{"compound": "Al2VO4", "space_group": "Imma, orthorhombic", "method": "HSE06", "net magnetization [μB per atom]": 0.00}
{"compound": "ordered Mg0.75Zn0.25O", "space_group": "Cm, monoclinic", "method": "HSE06", "calculated Eg [eV]": 4.32}
{"compound": "Ni2TeS2", "space_group": "P1, triclinic", "method": "r2SCAN+rVV10", "remark": "the magnetic order is undecided", "site magnetic moment (max.) [μB]": 0.62, "Js [T]": 0.05, "absolute value of the spin polarization at EF [%]": 40}
{"compound": "Mn3Ir5", "space_group": "Cmmm, orthorhombic", "method": "r2SCAN with spin-orbit coupling in second variation", "r2SCAN orbital moment on the atom with the largest magnetic moment [μB]": 0.079}
{"compound": "Sc3AlCrN5", "space_group": "P3m1, trigonal", "method": "r²SCAN", "site magnetic moment (max.) [μB]": 2.28, "Js [T]": 0.00, "E(lowest non-FM order) − E(FM) [meV per magnetic atom]": -154}
{"compound": "Tm3B49C7", "space_group": "P1, triclinic", "method": "the RPA on formation and cohesion (on r2SCAN's orbitals)", "compound formation energy from RPA total energies [eV atom⁻¹]": -0.27}
{"compound": "ordered Hg0.5Zn0.5I", "space_group": "I-4m2, tetragonal", "method": "HSE06", "calculated Eg [eV]": 3.05}
{"compound": "Mg2SiO4", "space_group": "I4/mmm", "system": "(103) surface", "method": "r²SCAN", "remark": "perhaps lowered by a distortion", "surface energy γ [J/m²]": 2.01}
{"compound": "Zr3O2", "space_group": "Amm2", "method": "r²SCAN", "cell volume per atom [A^3/atom]": 15.1}
{"compound": "BaVSe4", "space_group": "P1, triclinic", "method": "r²SCAN", "calculated Eg^dir [eV]": 0.48}
{"compound": "Zr2RuO6", "space_group": "P42/mnm, tetragonal", "method": "r²SCAN", "site magnetic moment (max.) [μB]": 1.16, "Js [T]": 0.00, "E(lowest non-FM order) − E(FM) [meV per magnetic atom]": -5}
{"compound": "α-PbO2-type MgF2", "system": "no spin", "method": "r2SCAN+rVV10", "cell volume per atom [A^3/atom]": 10.6, "measured": "MgF2 (P42/mnm): volume 10.73 Å³/atom (diffraction)"}
{"compound": "W2MnB2", "space_group": "P4/mbm", "method": "r²SCAN", "shear modulus [GPa]": 207, "Young modulus [GPa]": 510}
{"compound": "CuB2O4", "space_group": "P42/mnm, tetragonal", "system": "double counting: following, bands: pbesol, kelvin: 600", "method": "PBEsol+DMFT at 600 K", "DMFT magnetic-ion character of the band-edge states (lesser of the two edge values, 0 if there is no gap or a broad band defines it) [%]": 34}
{"compound": "Ti2VSiP5", "space_group": "Pmn21, orthorhombic", "method": "r2SCAN+rVV10", "D_calc [g/cm³]": 4.44, "formation energy with respect to competing phases [meV/atom]": 44, "atomisation energy per atom [eV atom⁻¹]": 4.96, "DOS at the Fermi level [per eV per atom]": 0.17}
{"compound": "ZnAl2SiN4", "space_group": "Pmn21", "method": "r²SCAN", "net magnetization [μB per atom]": 0.00}
{"compound": "Zr2TaW3C3", "space_group": "P4/mmm", "method": "r²SCAN", "cell volume per atom [A^3/atom]": 13.7}
{"compound": "CoMnGaCrN4", "space_group": "P3m1", "method": "r²SCAN", "cell volume per atom [A^3/atom]": 9.9}
{"compound": "Li2CrNbV2O8", "space_group": "C2/c, monoclinic", "method": "r²SCAN", "bulk modulus K [GPa]": 126}
{"compound": "Sn5Ge4", "space_group": "R-3m", "method": "r²SCAN", "D_calc [g/cm³]": 5.53, "formation energy with respect to competing phases [meV/atom]": 38, "atomisation energy per atom [eV atom⁻¹]": 3.50, "DOS at the Fermi level [per eV per atom]": 0.03}
{"compound": "rock-salt SrTe", "space_group": "Fm-3m", "method": "diffusion Monte Carlo on cohesion (with LDA's fixed nodes, against r2SCAN)", "cohesive energy correction ΔE_coh from diffusion quantum Monte Carlo [eV atom⁻¹]": 0.01}
{"compound": "NbVMoAu", "space_group": "P4/nmm, tetragonal", "method": "PBEsol", "cell volume per atom [A^3/atom]": 15.8}
{"compound": "YAuF6", "space_group": "P4/mnc, tetragonal", "method": "r²SCAN", "ΔEf [eV atom⁻¹]": -2.82}
{"compound": "Fe(SCN)2", "space_group": "C2/m, monoclinic", "system": "compare: mixture", "method": "PBEsol against the same mixture relaxed again", "ΔE vs. competing-phase mixture (PBEsol) [meV/atom]": 439}
{"compound": "Lu2Co15Ru2", "space_group": "R-3m", "method": "PBEsol", "shear modulus [GPa]": 88, "Young modulus [GPa]": 229}
{"compound": "ZnSnSb2", "space_group": "P3m1, trigonal", "method": "r2SCAN+rVV10", "ΔEf [eV atom⁻¹]": 0.09}
{"compound": "K4MnGa3O8(OH)4", "space_group": "P-4", "method": "r²SCAN", "ε_elec from r2SCAN": 2.82}
{"compound": "W7Cr", "space_group": "Im-3m", "method": "revTPSS", "net magnetization [μB per atom]": 0.00}
{"compound": "TcNi2B2", "space_group": "Pmmm, orthorhombic", "method": "r²SCAN", "ΔEf [eV atom⁻¹]": -0.30}
{"compound": "Mg3NiSb", "space_group": "P21/m", "method": "r2SCAN+rVV10", "net magnetization [μB per atom]": 0.00}
{"compound": "CsRbAu2", "space_group": "R-3m", "system": "compare: mixture", "method": "LDA", "V0 (LDA) [A^3/atom]": 38.57, "E_form calculated within the LDA [eV atom⁻¹]": -0.046}
{"compound": "InSn2As", "space_group": "R3m, rhombohedral", "method": "r2SCAN+rVV10", "bulk modulus K [GPa]": 50}